{"compound": "H3PO4", "space_group": "P21/c", "method": "r2SCAN0", "volume [Å³/atom]": 10.0, "lab value": "volume = 10.14 Å³/atom (diffraction)"}
{"compound": "CsCl-type TmZn", "method": "optB88-vdW", "elastic constant C33 [GPa]": 96.2, "elastic constant C44 [GPa]": 45.3, "elastic constant C66 [GPa]": 45.3, "lab value": "C44 = 52.2 GPa (300 K)"}
{"compound": "vacancy-ordered double perovskite Rb2SnBr6", "space_group": "Fm-3m", "method": "optB88-vdW", "lattice constant a [Å]": 10.659, "lab value": "a = 10.58 Å (K2PtCl6 type)"}
{"compound": "post-perovskite CaPtO3", "method": "LDA", "bulk modulus [GPa]": 183}
{"compound": "CTGS (Ca3Ga3TaSi2O14)", "method": "LDA", "volume [Å³/atom]": 11.8, "lab value": "volume = 12.34 Å³/atom (293 K, diffraction)"}
{"compound": "antifluorite K2O", "method": "PET-OMATPES (a learned potential that was trained on r2SCAN), at its own relaxed structure and not DFT's", "volume [Å³/atom]": 21.5, "lab value": "volume = 22.22 Å³/atom (diffraction)"}
{"compound": "monoclinic Ba2TiO4", "method": "revPBE+D3", "volume [Å³/atom]": 17.8, "lab value": "volume = 17.65 Å³/atom (diffraction)"}
{"compound": "chalcopyrite AgAlTe2", "method": "HSEsol", "volume [Å³/atom]": 29.8, "lab value": "volume = 29.31 Å³/atom (diffraction)"}
{"compound": "Rh", "method": "HSE06+D3", "volume [Å³/atom]": 13.0, "lab value": "volume = 13.75 Å³/atom (diffraction)"}
{"compound": "BaY2CuO5", "space_group": "Pnma", "system": "on the HSE06+D3 structure", "method": "HSE06", "electronic permittivity": 4.21}
{"compound": "Ba2YCu4O8 (Y124)", "method": "HSE06+D3", "bulk modulus [GPa]": 124, "lab value": "bulk modulus = 112 GPa (124, 301 K, high-pressure x-ray diffraction)"}
{"compound": "Tl4PbTe3", "space_group": "I4/mcm", "method": "HSEsol", "lattice constant a [Å]": 8.783, "lattice constant c [Å]": 13.052, "lab value": "a = 8.84, c = 13.06 Å (tetragonal)"}